We ran mBJ on I-site Cl (site 2 of 2) in beta-bismuth(I) iodide in C2/m (1 of 12 replaced) and found that its calculated largest Eg near the Fermi energy is 1.105 eV and its calculated gap between the highest occupied and lowest unoccupied levels is 1.105 eV. Experimentally, BiI (C2/m) has a band gap of 0.12 eV (at 316 K, by angle-resolved photoemission, on a single crystal).
When monoclinic Al2Cu4Sr3 in C2/m is calculated with PBEsol, the N(E) within ~0.4 eV of EF is 0.514 states/eV per atom.
We ran LDA on rhombohedral Ni2Sn3 in R-3c (remark: doubtful: the cell is unstable against strain in DFT) and found that its bulk elastic modulus is 106 GPa.
We ran PBEsol on the tetragonal CrMo4 (110) surface in I4/m (t_film = 14.6 Å) and found that its surface energy σ is 3.42 J m⁻².
We ran PBEsol on Mg-site Re in magnesium metasilicate post-perovskite in Cmcm (16.7% Re-doped) and found that its cell spin magnetic moment is 1 μ_B and its maximum site-projected spin moment is 0.573 μ_B.
When a neutral Sn monovacancy (9-fold site) in tetragonal Ni5Sn5Ta4 in I-4 (28-atom supercell, elemental reference states) is calculated with HSE06 (remark: doubtful: it includes the strain energy of another functional's geometry), the E_f is 5.00 eV.
When S-site N in rhombohedral Na3O3SV in R3c (1 of 4 replaced) is calculated with r2SCAN, the unit-cell parameter a is 8.468 Å, the lattice parameter c is 11.98 Å, the mean distance between the dopant and the closest atom is 1.802 Å and the relative variation of the volume per atom is -1.961 %.
When tetragonal AgCdY10 in I4/mmm is calculated with HSEsol, the atomic volume is 29.9 A^3/atom.
We ran PET-MAD-S 1.6 (machine-learned potential) on the rhombohedral Ge2Mg2Rh3 (10-11) surface in R-3m (t_film = 3.6 Å) and found that its surface energy σ is 1.54 J m⁻².
When P-site Ge in monoclinic BrI2PZn3 in Pm (1 of 4 replaced) is calculated with MS0, the cell spin magnetic moment is 0.989 μ_B and the maximum site-projected spin moment is 0.206 μ_B.
We ran r2SCAN on SrCaGe in P-62m and found that its atomic volume is 30.6 A^3/atom. In experiments on SrCaGe (Pnma), the volume is 30.77 Å³/atom (diffraction).
We ran HSE06 on Mg4Pt2PdAu in R-3m and found that its N(E) within ~0.2 eV of EF is 0.309 states/eV per atom.